DFT results

PET-OMat-S (machine-learned potential) run on Pt4Pd2GeSi2 in Immm, +3% [010] uniaxial strain finished: volume per atom = 16.2 Å³/atom
DFT (r2SCAN) run on orthorhombic iron disulfide finished: volume per atom = 13.5 Å³/atom; vs measured: volume = 13.61 Å³/atom (diffraction)
GFN1-xTB (tight binding) run on GeSi2N4 in Pm finished: calculated lowest direct bandgap = 3.965 eV
DFT (PBEsol) run on In2Ga3Sb5 in I-4m2, +2.4% biaxial strain in the (001) plane, other dimensions held (remark: doubtful) finished: strain energy = 9.615 meV atom⁻¹
LAK run on ScIn3O6 in R3, +1.6% biaxial strain in the (0001) plane, other dimensions held finished: calculated VBM–CBM gap = 2.59 eV
DFT (PBEsol) run on In4SbBi3 in Amm2, +0.8% [010] uniaxial strain finished: a-axis length = 4.814 Å, cell parameter along the b axis = 9.898 Å, unit cell dimension c = 9.701 Å, density = 8.680 g cm⁻³, average distance from each atom to its closest neighbor = 3.071 Å, d_min(Sb–first shell) = 3.014 Å
DFT (PBE) run on WC-type molybdenum phosphide, -3% (10-10) biaxial strain, out-of-plane dimension fixed finished: density of electronic states g(E) within roughly 0.2 eV on either side of the Fermi level = 0.384 states/eV per atom, average electron speed at the Fermi level = 6.295 10⁵ m/s, strain energy = 50.63 meV atom⁻¹, average in-plane normal stress (+ tensile, − compressive) = -19.58 GPa
MACE-MPA-0 (machine-learned potential) run on L10 PdZn, -1% [100] uniaxial strain (remark: without LO-TO splitting) finished: highest phonon wavenumber at q = 0 (without LO–TO splitting) = 177 1/cm
HSE06@PBE run on γ-lithium aluminate finished: calculated VBM–CBM gap = 6.44 eV
SevenNet-l3i5 (machine-learned potential) run on Y6AlGaN8 in C2/m finished: polycrystalline shear modulus in the Voigt-Reuss-Hill approximation = 73.71 GPa, Young's modulus (Voigt–Reuss–Hill average) = 193.7 GPa, Poisson's ratio from the Hill-averaged bulk and shear moduli = 0.314, polycrystalline longitudinal sound velocity = 6.882 km s⁻¹, transverse acoustic velocity vT in polycrystalline form = 3.583 km s⁻¹, Debye temperature (elastic) = 502.4 K
PET-OMat-S (machine-learned potential) run on ordered Mg0.75Zn0.25O in Pm-3m, biaxially strained by +1% in the (001) plane finished: strain energy = 1.598 meV atom⁻¹, average in-plane normal stress (+ tensile, − compressive) = 2.541 GPa
DFT (PBEsol) run on HfZrNbN3 in Imm2 finished: density of electronic states g(E) within roughly 0.2 eV on either side of the Fermi level = 0.324 states/eV per atom
GW (G0W0@PBE) run on ordered Ga1.5Al0.5O3 in Cm, at p = 12 GPa finished: calculated lowest direct bandgap = 5.389 eV; vs measured: Ga1.5Al0.5O3 (alloy, monoclinic beta, C2/m): band gap = 5.15 eV (film, XPS energy loss onset)
DFT-LDA run on RhP4 in Immm (remark: without LO-TO splitting) finished: highest phonon wavenumber at q = 0 (without LO–TO splitting) = 297 1/cm
MS2 run on silver sulfide bromide in R32 finished: reciprocal of the direction-averaged inverse hole effective mass = 1.270 m₀
SevenNet-l3i5 (machine-learned potential) run on LaYAl2Se6 in R32 finished: volume per atom = 23.9 Å³/atom